PBEsol predicts that In₂B₃N₅ (space group Imm2, orthorhombic) has a vt (polycrystal) of 4.390 km/s and an elastic Debye temperature θD of 703.4 K.

LDA predicts that the point defect V_Te⁰ in a sheet of Pt₂STe (36 atoms per supercell) has a calculated E_LUMO − E_HOMO of 0.000 eV.

r2SCAN+rVV10 gives the point defect Ga_Al (site 3 of 4) in Al₄MoTi (space group Amm2, orthorhombic) (1 out of 24) (remark: doubtful: it includes the strain energy of another functional's geometry) a ΔE_sub of 0.1 eV.

PBE gives AlGa₂N₃ (space group P3m1, trigonal) a lattice parameter a of 3.182 Å and a c-axis lattice parameter of 7.795 Å.

r2SCAN gives Al₃Ga₃As₅P (space group Cm, monoclinic) (remark: doubtful: it includes the strain energy of another functional's geometry) an E_form of -0.6 eV atom⁻¹.

r2SCAN+D4 gives a sheet of Sb2S3 (space group P-3m1) (1 layer) an EA of 5.0 eV.

EAM (force field) gives a (111)-oriented fcc Cu surface (8.4 Å thick film) a surface energy σ of 1.5 J m⁻². Experimentally, Cu (Fm-3m) has a mean surface energy of 1.65 J/m² (solid-vapor).

PBE+D2 predicts that a 2D sheet of 4H-SnS₂ (2-layer) has a VBM depth below vacuum of 6.7 eV. In the lab, SnS2 (P-3m1) shows an ionisation energy of 6.54 eV.

PET-OMAD-S+D3(BJ) (machine-learned potential) gives the (100) surface of SrAgSeF (space group P4/nmm) (10.5 Å film) a surface energy σ of 1.1 J m⁻².

PBEsol gives the point defect C_N in AlScN₂ (space group R3̄m, rhombohedral) (1 out of 14) (remark: doubtful) a net spin magnetic moment per cell of 0.164 μ_B and a max. atomic spin moment ms of 0.022 μ_B.

MACE-MPA-0+D3(BJ) (machine-learned potential) predicts that K4IrO4 (space group I4/m) has a volume per atom of 18 Å^3/atom.

GLLB-SC predicts that ZnCdTe₂ (space group P3m1, trigonal) has a calculated E_gap of 1.2 eV.

HSE06@PBE predicts that a 2D sheet of alpha-GeSe (2-layer) has a calculated E_gap of 1.5 eV. In the lab, GeSe (Pnma) shows a band gap of 1.26 eV (nanostructure, 4 layers, diffuse reflectance).

r2SCAN predicts that the point defect Ni_Ag in Cd₂AgCCl (space group Pm, monoclinic) (1 out of 6) has a ΔE_sub of 0.1 eV.

LDA predicts that the point defect Al_Si (site 3 of 4) in SiO₂ (space group C2, monoclinic) (dopant: Al, 12.5%) has a net spin magnetic moment per cell of 1 μ_B and a max. atomic spin moment ms of 0.253 μ_B.

PBEsol predicts that a (110)-oriented CuAl surface (space group P4/mmm, tetragonal) (14.0 Å thick film) has a work function Φ of 4.5 eV.

MACE-MPA-0 (machine-learned potential) predicts that YGaO₃ (space group R3̄c, rhombohedral) has an E_form of -2.8 eV atom⁻¹.

LDA gives the point defect Br_Se (next to 3 W) in WTaS₂Se₂ (space group P3m1, trigonal) (1 out of 8) (remark: doubtful: it includes the strain energy of another functional's geometry) a ΔE_sub of 0.5 eV.

LDA predicts that TaNb4N5 (space group Amm2) has an E_form of -1.8 eV atom⁻¹.

PBEsol predicts that a (101̄0) thin film of NiTe (≈10 Å thick, Te → Se substitution at the outermost Te sites) has a ⟨dNN⟩ of 2.534 Å, a distance between the outermost atomic planes of 8.555 Å and a distance from a substituted site to the nearest host atom in the film of 2.533 Å.

EAM (force field) predicts that a (110)-oriented AuCoFe₂ surface (space group Pmmm, orthorhombic) (4.3 Å thick film) has a surface energy σ of 1.4 J m⁻².

LAK predicts that Fe substituting for Zr in cubic BaZrO3 (space group Pm-3m) (25% Fe) has a net spin magnetic moment per cell of 4 μ_B and a max. atomic spin moment ms of 3.719 μ_B.

SCAN gives a (0001)-oriented alpha-quartz GeO₂ surface (11.4 Å thick film) an EA of 4.6 eV.

PBEsol predicts that rubidium incorporated on the potassium sublattice (19-fold site) in K2Ag8Te3Se3 (space group Pmm2, #25) (substituted fraction x = 1/4) has a ΔE_sub of 0.0 eV.

PET-OMat-S (machine-learned potential) predicts that a (101)-oriented Mn₂BaP₂ surface (space group I4/mmm, tetragonal) (7.2 Å thick film) has a surface energy σ of 1.1 J m⁻².

PBE predicts that TiHfLa₂O₇ (space group Imma, orthorhombic) has a mixing energy relative to La₂Ti₂O₇ and La₂Hf₂O₇ in the Fd3̄m structure of 3.378 meV per atom.

PBE+D3(BJ) gives the point defect Fᵢ⁰ in MoWS₂Se₂ (space group P6̄m2, hexagonal) (24-atom supercell, referenced to the pure elements) an E_f of 0.9 eV.

PBE gives the (100) surface of orthorhombic NiGe (space group Pnma) (13.5 Å film) a surface energy σ of 1.7 J m⁻².

SevenNet-0+D3(BJ) (machine-learned potential) predicts that a (001)-oriented ZnMg₂O₃ surface (space group Immm, orthorhombic) (4.5 Å thick film) has a surface energy σ of 2.6 J m⁻².

LDA predicts that the (11-20) surface of GeSi3 (space group P3m1) (7.7 Å film, hydrogen-capped) has an EA of 3.4 eV.

PET-OMat-S (machine-learned potential) gives CaSiGe (space group R3m, rhombohedral) (remark: without LO-TO splitting) a maximum zone-center phonon frequency (no LO-TO splitting) of 319 cm^-1.

MACE-MPA-0 (machine-learned potential) gives Cl substituting for S in pyrite-type NiS2 (space group Pa-3) (1 in 16) a ΔE_sub of 0.1 eV.